Computed values

With r2SCAN+rVV10, we obtain for Ag3Ga2P3 in P1 a density of 6.06 g/cm³, an energy above competing phases of 60 meV/atom, a cohesive energy of 3.48 eV/atom and a states at Fermi level of 0.12 per eV per atom.

With r²SCAN, we obtain for MnFeRu4Sn2 intermetallic in P4/mmm, No. 123 a net magnetic moment of 0.00 μB per atom.

With HSE, we obtain for Cu4SiO6 in I-42d, No. 122 a mean altermagnetic splitting in HSE06 of 0.183 eV.

With r²SCAN, we obtain for Mg3HfO5 in Pc a formation energy of -3.21 eV per atom.

With r²SCAN, we obtain for yttrium silver palladium oxide (YAg3PdO4) in P-1, No. 2 a volume of 14.9 Å³ per atom.

With r2SCAN+rVV10, we obtain for Sn2SbO6 in P-6c2 a volume of 13.0 Å³ per atom.

Calculations on lutetium zirconium oxide (Lu2ZrO5) in P-1, No. 2 with r²SCAN yield a density of 8.35 g/cm³, an energy above competing phases of 14 meV/atom and a cohesive energy of 7.39 eV/atom.

With r²SCAN, we obtain for Ba2AgC in C2/m (remark: the magnetic order is undecided) a largest atomic moment of 0.04 μB, a magnetisation of 0.03 T and a size of the spin polarisation at Fermi level of 3 %.

With r²SCAN, we obtain for Be2La2GeAs in P6_3mc, No. 186 a net magnetic moment of 0.00 μB per atom.

With r²SCAN, we obtain for Nb2Hf4CrMnN6 in P4mm, No. 99 (remark: the magnetic order is undecided) a largest atomic moment of 2.70 μB, a magnetisation of 0.00 T and a size of the spin polarisation at Fermi level of 0.00 %.

In the lab, AgInS2 (Pna21) shows a band gap of 1.94 eV (powder, diffuse reflectance). With HSE, we obtain for silver indium sulfide (AgInS2) in Pna2_1, No. 33 a calculated band gap of 1.61 eV.

Calculations on tantalum manganese carbide (Ta3Mn3C) in Fd-3m, No. 227 with GGA-PBEsol yield a largest atomic moment of 1.08 μB, a magnetisation of 0.34 T, a size of the spin polarisation at Fermi level of 22 % and a lead of parallel spins over the best other order of 8 meV per magnetic atom.

With r2SCAN+rVV10, we obtain for manganese scandium sulfide (Mn2Sc2S5) in I-4, No. 82 a largest atomic moment of 4.23 μB, a magnetisation of 0.00 T and a lead of parallel spins over the best other order of -154 meV per magnetic atom.

Calculations on magnesium iridium oxide (Mg2IrO4) in C2/m, No. 12 with r²SCAN yield a formation energy of -2.06 eV per atom.

Calculations on TiGa2O4Se in I4/mmm, No. 139 with r2SCAN+U+rVV10 yield a volume of 14.0 Å³ per atom.

With r²SCAN, we obtain for zirconium germanide (ZrGe3) in Pmma, No. 51 a formation energy of -0.42 eV per atom.

With r2SCAN+U, we obtain for Al3MoO6 in Ia-3 a shear modulus of 80 GPa and a Young's modulus of 210 GPa.

With r²SCAN, we obtain for vanadium chromium gallium nitride (V2Cr4Ga3N3) in Cmcm, No. 63 a net magnetic moment of 0.00 μB per atom.

Calculations on yttrium cobalt silicide (Y4CoSi2) in P2_1, No. 4 with r²SCAN yield a formation energy of -0.59 eV per atom.

Calculations on yttrium vanadium telluride (Y2VTe5) in C2, No. 5 with r2SCAN+rVV10 yield a density of 5.74 g/cm³, an energy above competing phases of 44 meV/atom and a cohesive energy of 4.48 eV/atom.

Calculations on samarium silver uranium oxide (SmAgUO5) in R3m, No. 160 with r²SCAN (remark: 4f moments left out) yield a net magnetic moment of 0.00 μB per atom.

Calculations on SrSnTc2O6 in R3 with HSE yield a volume of 12.4 Å³ per atom.

With r²SCAN, we obtain for barium cobalt nitride (BaCoN) in Pnma, No. 62 a largest atomic moment of 1.54 μB and a magnetisation of 0.00 T.

Calculations on FeRuSi2 in P21 (double counting: fixed, bands: pbesol, kelvin: 600) with PBEsol+DMFT at 600 K with a fixed double counting yield a magnetic ions' share of the states at the poorer edge of the gap by DMFT, taken as 0 if there is no gap or a wide band sets it of 0.00 %.

In the lab, CuO (C2/c) shows an ordered moment of 0.65 μB (for Cu). With r²SCAN, we obtain for copper oxide (CuO) in P4/mbm, No. 127 (remark: the magnetic order is undecided) a largest atomic moment of 0.62 μB, a magnetisation of 0.28 T, a size of the spin polarisation at Fermi level of 29 % and a lead of parallel spins over the best other order of -38.8 meV per magnetic atom.

Calculations on protactinium aluminum carbide (Pa2AlC2) in I4/mmm, No. 139 with GGA-PBEsol yield a shear modulus of 94 GPa and a Young's modulus of 236 GPa.

With r2SCAN+U, we obtain for barium bismuth cobalt oxide (Ba2BiCoO5) in Ama2, No. 40 a volume of 16.4 Å³ per atom.

With r²SCAN, we obtain for indium thorium molybdenum nitride (InThMo2N5) in P4/nmm, No. 129 a volume of 13.0 Å³ per atom.

With r2SCAN+rVV10, we obtain for mercury rhenium chloride (HgReCl6) in P-31c, No. 163 a gain of a spin spiral over the lowest collinear order of 4.2 meV per magnetic atom, a twist of the spin spiral of 370 ° per nm, a period of the spin spiral of 10 Å and an angle from collinear of the spiral's nearest spins that turn of 12 °.

Calculations on chromium iridium oxide (CrIr2O7) in C222_1, No. 20 with r2SCAN+rVV10 yield a volume of 10.2 Å³ per atom.

With r2SCAN+rVV10, we obtain for rhodium molybdenum telluride (RhMo2Te4) in P1, No. 1 a volume of 25.1 Å³ per atom.

With r²SCAN, we obtain for copper iron vanadium oxide (CuFeVO5) in C2/c, No. 15 a net magnetic moment of 0.00 μB per atom.